Computed values

- FrLiHgPo2 (Cmme): r2SCAN+rVV10 main component Vzz of the EFG tensor at Hg -59.5 ×10²¹ V/m², ηQ(Hg) 0.11, magnitude of e²qQ/h at the Hg site 557 MHz, highest ν_NQR(Hg) 279 MHz
- film of Nb₄O₅(201) [P4₂/nmc] on TlInS₂(0001) [P6₃/mmc]: r2SCAN+rVV10 with HSE06 band edges (remark: this method failed a lab check: a barrier's change between two metals on one substrate) φBn -0.21 eV
- ZnS (P3m1), electrons: HSE06 with spin–orbit coupling peak thermoelectric power factor per relaxation time at 300 K 1.8 ×10¹⁰ W/(m K² s), peak thermoelectric power factor per relaxation time at 600 K 4.5 ×10¹⁰ W/(m K² s), peak thermoelectric power factor per relaxation time at 900 K 8.3 ×10¹⁰ W/(m K² s)
- CoPt5 (Cmmm): DFT-r2SCAN mean atoms-in-molecules (AIM) charge on Co 0.80 e, mean atoms-in-molecules (AIM) charge on Pt -0.16 e
- EuOs2P2 (I4/mmm): DFT-PBEsol majority-spin DOS at EF 0.35 per eV per atom, majority-spin transport electron-phonon coupling constant 0.14
- Ta₄NbC₄ (I4/m), V_Ta× defect, tantalum chemical potential at its upper limit: DFT-r2SCAN (remark: ends as Nb on Ta's site, 4.5 Å from a vacancy of Nb) change in net magnetisation 0.0 μ_B
- Ni2CrS4 (Imma): r2SCAN with spin–orbit coupling m_orb(Cr) for M ∥ c -0.013 μ_B, orbital magnetic moment of chromium with spins along the b axis -0.013 μ_B
- brannerite-type MgV₂O₆ (C2/m), Si_V defect, Δμ at the growth limit of lowest defect ΔHf: r2SCAN with HSE06 band edges formation energy at the VBM for charge state +2 0.21 eV, formation energy at the VBM for charge state 0 2.64 eV, formation energy at the VBM for charge state -1 4.29 eV
- LiPuNS (R3̄m): DFT-r2SCAN total magnetic moment per atom 1.00 μB per atom
- (O₂)RhF₆ (P1̄): r2SCAN+rVV10 elastic modulus c23 9.5 GPa
- Ba₂Mg₃F₁₀ (C2/m), Ba_Mg defect, most favourable growth environment for this defect, position 4i, (x, y, z) = (0.43, 0, 0.55): r2SCAN with HSE06 band edges defect formation energy E^f for a mid-gap Fermi level 2.15 eV
- KMo2O2Cl6 (C2/m): DFT-r2SCAN AFM ordering temperature (TN) 137 K, highest magnon speed 11 km s⁻¹
- Ba₃V₂O₈ (R3̄m), structure relaxed at the r²SCAN level: G0W0 from r2SCAN, plus r2SCAN's shift by spin-orbit coupling calculated min. direct gap 6.12 eV; vs experiment: band gap 3.57 eV (powder, UV-vis diffuse reflectance)
- PtBi3Te (P21/m): r2SCAN+rVV10 main component Vzz of the EFG tensor at Pt 4.40 ×10²¹ V/m², ηQ(Pt) 0.21
- AgNb3O8 (Ibam), Cl on O's site, site 8j at 0.01 0.17 0, in equilibrium with the phases into which the crystal would decompose: r2SCAN with HSE06 band edges (remark: further charges may be stable) defect formation energy E^f for a mid-gap Fermi level 1.72 eV
- ReCl₃ (R3̄m): r2SCAN+rVV10 shifted to the HSE06 gap index of refraction at 589 nm 1.45
- Tl₂ZnNp₃O₁₂ (C2/m): DFT-HSE06 maximum absolute site-projected moment within Np spheres 0.97 μ_B
- Ca₂YAg (P4mm): DFT-r2SCAN shear modulus 15.3 GPa, elastic anisotropy index Aᵁ 1.1
- Ba₃Sc(CO₃)F₇ (Cmcm), S_F defect, 16h site at (0.12, 0.24, 0.5), under the most favorable growth conditions for the defect: r2SCAN with HSE06 band edges (remark: further charges may be stable) defect formation energy E^f for a mid-gap Fermi level 1.78 eV
- K₆Br₅ (C2/m): r2SCAN+rVV10 E_above_hull 36 meV/atom, crystal binding energy relative to isolated atoms 2.94 eV atom⁻¹, theoretical density 2.50 g/cc
- Ca₂BiZrO₆ (R3): DFT-r2SCAN 6s-projected electron count per Bi site in the occupied bands 1.5, Bi 6s-band center vs. VBM (occupied states) -8.86 eV, 6p-projected electron count per Bi site in the occupied bands 1.2, Bi 6p-band center vs. VBM (occupied states) -4.81 eV, 4d-projected electron count per Zr site in the occupied bands 1.8, Zr 4d-band center vs. VBM (occupied states) -3.88 eV
- TiTaPt6 (P4/mmm): r2SCAN with spin–orbit coupling MCA constant 0.054 MJ/m³, E_MCA 0.042 meV per magnetic atom
- LaPdP (P6₃/mmc), n-type carriers: r2SCAN with spin–orbit coupling (remark: The undoped crystal's own electrons and holes change the coefficient by 10 μV/K or more up to 10²¹ per cm³ at 300 K, up to 10²¹ at 600 K and up to 10²¹ at 900 K, and the second set's often at heavier doping and lower temperature too. Those values hang on the overlap, and on giving electrons and holes the same relaxation time. r2SCAN can close a real gap. HSE06 gives these bands no gap) peak thermoelectric power factor per relaxation time at 300 K 0.59 ×10¹⁰ W/(m K² s)
- sinoite (Si₂ON₂), Nb_Si defect: r2SCAN with HSE06 band edges charge-state transition level (2-/3-) referenced to the VBM 6.38 eV, charge-state transition level (2-/3-) under the CBM 0.23 eV